| Formula | Space group | System | observed | Method | Remark | Result |
|---|---|---|---|---|---|---|
| BaCu2PAs (100) | No. 107 | 6.1 Å thick | - | GGA-PBEsol | - | mean distance to the nearest neighbour 2.482 Å; distance between the film's outermost nuclei 4.484 Å; shortest distance between two atoms 2.203 Å |
| WGeSi (010) | No. 63 | 8.1 Å thick | - | r2SCAN meta-GGA | doubtful: it includes the strain energy of another functional's geometry | surface energy 1.97 J/m² |
| CoNi3Si4 | No. 11 | - | - | vdW-DF-cx | doubtful: it includes the strain energy of another functional's geometry | energy of formation -0.56 eV per atom |
| InGaS3 | No. 161 | - | - | PET-MAD-S 1.6 (machine-learned potential) | - | elastic constant C44 6.03 GPa; Poisson's ratio (Hill average) 0.410; longitudinal speed of sound in a polycrystal 4.505 km/s; transverse speed of sound in a polycrystal 1.761 km/s; elastic Debye temperature 218.3 K |
| Al3Ag (111) | No. 221 | 7.0 Å thick | - | EAM (force field) | - | surface energy 0.95 J/m² |
| InGaS2 | - | germanium replacing gallium in a sheet, 11.1% Ge substitution | - | r2SCAN meta-GGA | - | height between the outermost atoms 4.915 Å; mean distance from the doped site to its 4 nearest neighbours 2.536 Å; change in area per atom 1.147 % |
| InAlO3 | No. 155 | - | - | MACE-MPA-0 (machine-learned potential) | - | elastic constant C44 79.94 GPa; highest zone-centre vibration of the computed cell 654.4 cm⁻¹; Poisson's ratio (Hill average) 0.299; longitudinal speed of sound in a polycrystal 7.199 km/s; transverse speed of sound in a polycrystal 3.855 km/s; elastic Debye temperature 579.1 K |
| FeCo2Ni | I-4m2 | (100) surface, 3.5 Å film | - | EAM (force field) | - | surface energy 1.95 J/m² |
| FeB-type titanium monosilicide (001) | - | 9.8 Å thick | - | PET-OMat-S (machine-learned potential) | - | surface energy 2.31 J/m² |
| Mg2LaTaO6 | No. 148 | - | - | MACE-MPA-0+D3(BJ) (machine-learned potential) | - | elastic constant C44 70.74 GPa; Poisson's ratio (Hill average) 0.282; longitudinal speed of sound in a polycrystal 6.524 km/s; transverse speed of sound in a polycrystal 3.594 km/s; elastic Debye temperature 508.0 K |
| Pt2Pd3 | No. 12 | - | - | EAM (force field) | - | volume 14.7 Å³ per atom |
| Al3InN4 | No. 221 | - | - | GGA-PBE | - | lattice constant a 4.284 Å |
| RuIrCo3 | No. 107 | - | - | MACE-MPA-0 (machine-learned potential) | - | shear modulus (Hill average) 125.6 GPa; Young's modulus (Hill average) 321.2 GPa; elastic constant C11 447.5 GPa; elastic constant C12 91.23 GPa; elastic constant C13 197.3 GPa; elastic constant C33 310.6 GPa |
| zincblende aluminum nitride | - | cadmium replacing aluminum, 1-in-27 replacement | - | PBE+D3 | doubtful: a missing or small moment may come from starting with too little spin, or none | net spin moment of the cell 0.000 μB; largest spin moment on one atom 0.000 μB |
| SnSiGe2 (11-20) | No. 156 | 4.1-Å-thick slab passivated with hydrogen | - | GGA-PBEsol | - | electron affinity 2.91 eV |
| BaSr2O3 | P-3m1 | neutral Sr vacancy, 24-atom cell | - | r2SCAN meta-GGA | - | net spin moment of the cell 2 μB; largest spin moment on one atom 0.217 μB |
| zinc zirconate (ZnZrO3) | No. 161 | (11-20) facet, 10.6 Å thick | - | DFT-LDA | doubtful: it includes the strain energy of another functional's geometry | surface energy 1.72 J/m² |
| Hf2SnSiO8 | No. 119 | neutral tin on the hafnium site (4-fold site), 48-atom simulation cell | - | GGA-PBE | - | mean outward shift of the defect site's first shell of neighbours -0.038 Å; largest shift of a host atom 0.101 Å |
| Sn2GeSi3N8 | Pm | - | - | GGA-PBE | - | mean distance from Sn to its 4 nearest neighbours 2.034 Å |
| Au | Fm-3m | (111) surface, 7.1 Å film | Au (fcc, Fm-3m): mean surface energy 1.4 J/m² | GGA-PBE | doubtful: it includes the strain energy of another functional's geometry | surface energy 0.66 J/m² |
| LaY3Al8 | No. 115 | neutral lanthanum on the yttrium site (next to 12 Al, 2 La and 2 Y), 24-atom simulation cell, with respect to the elemental phases | - | PET-MAD-S 1.6 (machine-learned potential) | - | defect formation energy 0.22 eV |
| In4AlP3As2 (11-20) | No. 160 | 4.1 Å thick | - | PET-OMat-S (machine-learned potential) | - | surface energy 0.43 J/m² |
| indium (In) | No. 139 | (100) facet, 10.1 Å thick | - | GGA-PBEsol | - | density of states within about 0.2 eV of the Fermi level 0.507 states/eV per atom |
| NbWMoSi6 (100) | No. 42 | 6.8 Å thick | - | PET-OMAD-S (machine-learned potential) | - | surface energy 2.17 J/m² |
| BiSbTe3 | R3m | sheet, 1 layer | - | PBE+D3(BJ) | - | ionization potential 5.09 eV |
| Ni3Al4 | C2/m | (001) surface, 13.7 Å film | - | GGA-PBEsol | doubtful | density of states within about 0.2 eV of the Fermi level 0.513 states/eV per atom |
| BiSbSTe2 | C2/m | sheet, 2 layers | - | PBE+D3 | - | electron affinity 3.79 eV |
| HfTaS2Se2 | No. 6 | two-dimensional crystal, 2-layer stack | - | PBE+D3(BJ) | - | mean distance to the nearest neighbour 2.530 Å; height between the outermost atoms 9.117 Å; mean spacing of the layers 5.954 Å |
| Ga2AsSb | P3m1 | S substituting for As, 11.1% S | - | r2SCAN meta-GGA | - | lattice constant a 4.184 Å; lattice constant c 6.835 Å; mean distance from the doped site to its 4 nearest neighbours 2.532 Å; change in volume per atom 0.391 % |
| sinoite (disilicon dinitride oxide) | - | - | volume 11.81 Å³/atom (diffraction) | MACE-MPA-0 (machine-learned potential) | - | volume 12.2 Å³ per atom |
| PbCdTe2 | No. 166 | antimony replacing lead, 1-in-7 replacement | - | DFT-LDA | - | lattice constant a 4.356 Å; lattice constant c 21.14 Å; mean distance from the doped site to its 6 nearest neighbours 3.079 Å; change in volume per atom -0.528 % |
| Mg2ZnO3 (10-10) | No. 164 | 10.3 Å thick | - | DFT-LDA | - | mean distance to the nearest neighbour 1.970 Å; distance between the film's outermost nuclei 9.324 Å; shortest distance between two atoms 1.860 Å |